| Compound | Symmetry | Functional | Result | expt. |
|---|---|---|---|---|
| Hg6SSe5 | P3m1 | PET-MAD-S 1.6 (machine-learned potential) | Hill shear modulus 14.41 GPa; polycrystalline Young's modulus (Hill) 39.27 GPa; second-order elastic constant C11 67.07 GPa; second-order elastic constant C12 40.53 GPa; second-order elastic constant C13 33.35 GPa; second-order elastic constant C33 80.65 GPa | - |
| LiNaTa2O6 | P4/mmm | SevenNet-l3i5+D3(BJ) (machine-learned potential) | Hill shear modulus 101.9 GPa; polycrystalline Young's modulus (Hill) 261.5 GPa; second-order elastic constant C11 455.6 GPa; second-order elastic constant C12 73.76 GPa; second-order elastic constant C13 72.57 GPa; second-order elastic constant C33 459.5 GPa | - |
| InB5AsSb5 | Cm | PET-OMAD-S (machine-learned potential) | Hill shear modulus 52.73 GPa; polycrystalline Young's modulus (Hill) 131.9 GPa; Poisson's ratio (Voigt–Reuss–Hill average) 0.251; theoretical Vickers hardness (H_v, empirical model) 7.963 GPa; v_L (polycrystal) 5.080 km/s; aggregate shear-wave velocity V_S 2.930 km/s | - |
| Sc2In2AlN5 | R3m | MACE-MPA-0 (machine-learned potential) | Hill shear modulus 103.8 GPa; polycrystalline Young's modulus (Hill) 263.3 GPa; second-order elastic constant C11 368.4 GPa; second-order elastic constant C12 138.7 GPa; second-order elastic constant C13 92.35 GPa; second-order elastic constant C33 330.0 GPa | - |
| Pb2GaSbO6 | P4/mmm | r²SCAN | Hill shear modulus 95.69 GPa; polycrystalline Young's modulus (Hill) 241.8 GPa; second-order elastic constant C11 314.0 GPa; second-order elastic constant C12 111.5 GPa; second-order elastic constant C13 108.8 GPa | - |
| CSi15 | Amm2 | GFN1-xTB (tight binding) | Hill shear modulus 46.55 GPa; polycrystalline Young's modulus (Hill) 119.0 GPa | - |
| HfSiO4 (hafnium orthosilicate) | F-43m | PET-OMat-S (machine-learned potential) | Hill shear modulus 21.70 GPa; polycrystalline Young's modulus (Hill) 61.00 GPa; second-order elastic constant C11 127.0 GPa; second-order elastic constant C12 98.02 GPa; second-order elastic constant C44 28.43 GPa | HfSiO4 (I41/amd): Young's modulus = 297 GPa (powder, nanoindentation) |
| TaNbP2 | Imm2 | GGA-PBE | Hill shear modulus 117.1 GPa; polycrystalline Young's modulus (Hill) 293.0 GPa; Poisson's ratio (Voigt–Reuss–Hill average) 0.251; v_L (polycrystal) 6.346 km/s; aggregate shear-wave velocity V_S 3.659 km/s; Debye temperature derived from elastic moduli 480.6 K | - |
| CdHgSeTe | P3m1 | PET-OMAD-S (machine-learned potential) | Hill shear modulus 12.58 GPa; polycrystalline Young's modulus (Hill) 34.54 GPa; second-order elastic constant C11 63.47 GPa; second-order elastic constant C12 40.67 GPa; second-order elastic constant C13 31.11 GPa; second-order elastic constant C33 74.32 GPa | - |
| Ba3ZrSn2O9 | P4/mmm | SevenNet-l3i5 (machine-learned potential) | Hill shear modulus 89.58 GPa; polycrystalline Young's modulus (Hill) 222.4 GPa; Poisson's ratio (Voigt–Reuss–Hill average) 0.241; v_L (polycrystal) 6.327 km/s; aggregate shear-wave velocity V_S 3.696 km/s; Debye temperature derived from elastic moduli 495.6 K | - |
| cubic diamond (carbon) | - | BLYP | Hill shear modulus 487.1 GPa; polycrystalline Young's modulus (Hill) 1032 GPa; second-order elastic constant C44 513.1 GPa; aggregate shear-wave velocity V_S 12.08 km/s; Debye temperature derived from elastic moduli 2159 K | shear modulus = 535 GPa (diamond, Voigt-Reuss-Hill average), Young's modulus = 1000 GPa (diamond), C44 = 576 GPa (diamond, 300 K), transverse speed of sound = 12.35 km/s (295 K, Voigt-Reuss-Hill average of measured elastic constants), Debye temperature = 2230 K (diamond, low-temperature value) |
| ScGa3O6 | P-3m1 | MACE-MPA-0 (machine-learned potential) | Hill shear modulus 75.53 GPa; polycrystalline Young's modulus (Hill) 197.9 GPa; second-order elastic constant C11 275.2 GPa; second-order elastic constant C12 160.4 GPa; second-order elastic constant C13 110.2 GPa; second-order elastic constant C33 258.7 GPa | - |